Calculated properties

Q: What does PW91+U give for a neutral Mn-on-Mg antisite (site 3 of 3) in MgMnTe2 (space group P3m1) (36-atom cell)?
A: The M_tot per cell is 50 μB and the largest local spin magnetic moment μ_spin is 4.588 μB.

Experimentally, GaS (2H hexagonal, P63/mmc) has a band gap of 2.7 eV (few layers, 5 layers, spectroscopic imaging ellipsometry).
Task: estimate the HSE06@PBE result for a sheet of β-gallium(II) sulfide (layer count 3).
Answer: theoretical band gap 2.6 eV

Q: What does GGA-PBE give for Sb substituting for Ge in GeSi3 (space group R-3m) (1 in 8)?
A: The substitutional energy is 1.0 eV.

Q: What does PET-OMAD-S (machine-learned potential) give for WSnTeSe3 (space group C2/m) (remark: doubtful: the cell and its end members may not have kept one structure)?
A: The mixing enthalpy with respect to Imma WSnTe₄ and Imma WSnSe₄ is 3.97 meV per atom.

Q: What does GGA-PBEsol give for a gallium atom occupying a germanium lattice site (Ga_Ge) in tetragonal GeSiW (space group I4mm) (on 1 of 9 sublattice sites)?
A: The unit-cell parameter a is 3.254 Å, the unit-cell edge length c is 8.036 Å, the mean dopant–neighbour distance over the 10 closest atoms is 2.675 Å and the relative change in volume per atom is 0.064 %.

Q: What does GGA-PBE give for the (110) surface of LiFe2ZnAs2 (space group Pmma) (5.8 Å film) (remark: doubtful)?
A: The electronic density of states near the Fermi level (within about 0.2 eV) is 0.935 states/eV per atom.

Task: estimate the GGA-PBEsol result for a neutral vacant tin site (Va_Sn) in yuanjiangite (AuSn) (32 atoms/cell) (remark: doubtful).
Answer: electronic density of states near the Fermi level (within about 0.4 eV) 0.368 states/eV per atom

Task: estimate the GGA-PBE result for InGa3PAs2Sb (space group Pmm2) (remark: doubtful: it includes the strain energy of another functional's geometry).
Answer: formation energy per atom -0.3 eV/atom

Q: What does MACE-MPA-0 (machine-learned potential) give for the (010) orthorhombic ordered FeGe₀.₅Si₀.₅ surface (space group Pmn2₁) (5.5-Å-thick slab)?
A: The surface energy is 1.9 J/m2.

Task: estimate the GGA-PBEsol result for the (100) tetragonal Au₂Ca₂Pb surface (space group P4/mbm) (4.0-Å-thick slab).
Answer: average nearest-neighbor distance 2.943 Å, distance between the top and bottom atomic planes of the slab 2.187 Å and minimum interatomic distance 2.910 Å

Task: estimate the DFT-LDA result for the (001) monoclinic Si₄TiV surface (space group P2/c) (11.5-Å-thick slab).
Answer: electron work function 4.9 eV

Q: What does GGA-PBEsol give for orthorhombic AlAsGa₂P₂ (space group Imm2)?
A: The unit-cell parameter a is 3.903 Å, the lattice parameter b is 3.904 Å and the unit-cell edge length c is 16.56 Å.